Simulation summary

- chalcopyrite CuBSe2 [I-42d]: an optimally tuned hybrid (PBE-based, with a spin-orbit correction) theoretical direct–fundamental bandgap difference (optimally tuned hybrid functional) 0.00 eV
- Cu12GeV4Te16 [#217]: r2SCAN theoretical electronic band gap 0.16 eV
- BiO(NO3) [Aem2]: r2SCAN+rVV10 B0 41 GPa
- Fe2ReIn [#63]: r2SCAN E_f 0.06 eV per atom
- MnSn [#62], (211)-oriented surface: r2SCAN WF 4.24 eV
- KGaTe2 [#140], (211)-oriented surface: r2SCAN E_surf 0.24 J m⁻²
- monoclinic Cu2SiS3 [Cc]: HSE06 theoretical lowest direct bandgap 1.84 eV; vs lab value: band gap = 2.56 eV (powder)
- Pt7ZnGa4 [#99], (102)-oriented surface: r2SCAN E_surf 1.25 J m⁻²
- Hf2Ta5Fe6 [#166], (0001)-oriented surface: r2SCAN r²SCAN ΔE_ads(H) -0.74 eV
- Sr7H12Br2 [#174]: r2SCAN net magnetization 0.00 μB per atom
- Mo6Ni16Si7 [#225], (331)-oriented surface, nonmagnetic calculation: r2SCAN E_surf 2.46 J m⁻²
- BeGaPSe [#160], Si dopant on a P site: the study of a defect (r2SCAN, against HSE06's band edges) defect formation energy for a midgap Fermi level, minimized over the allowed atomic chemical potentials 1.07 eV
- Ta3In2C2 [P-3m1], (0001) surface, slab: large: RPBE DFT (RPBE) adsorption energy for O* 0.25 eV, CH3 adsorption energy (RPBE) 0.73 eV, RPBE ΔΔE_ads (O − CH3) -0.49 eV
- Hf4AgHg [#123]: r2SCAN+rVV10 B0 126 GPa
- alpha-ThSi2-type lanthanum disilicide [#141], temperature: 1200: PET-MAD corrected by r2SCAN max(αa, αb, αc) − min(αa, αb, αc) for 300–1200 K (MD, DFT-corrected potential) 18.5 ×10⁻⁶ K⁻¹
- Sb4Se3S3 [#11]: r2SCAN+rVV10 cell volume per atom 26.4 Å³ per atom
- MoB2O6 [#31]: r2SCAN+U B0 16 GPa
- In5Os(BO3)6 [#150]: r2SCAN B0 183 GPa
- YbPtCu4 [#216], (331)-oriented surface: r2SCAN E_surf 1.58 J m⁻²
- YZr3N5 [#8], He in an interstitial position: r2SCAN net spin moment change of the simulation cell after inserting one helium atom 0.00 μB
- actinium(III) sulfide [#62]: r2SCAN E_f -2.53 eV per atom
- LiV2Mo2O8(AsO4) [#14], (10-1)-oriented surface: r2SCAN+rVV10 E_surf 0.83 J m⁻²
- BaZr2CAs2 [#123]: r2SCAN cell volume per atom 22.9 Å³ per atom
- NaSr3SiS3 [#2]: HSE06 theoretical lowest direct bandgap 2.05 eV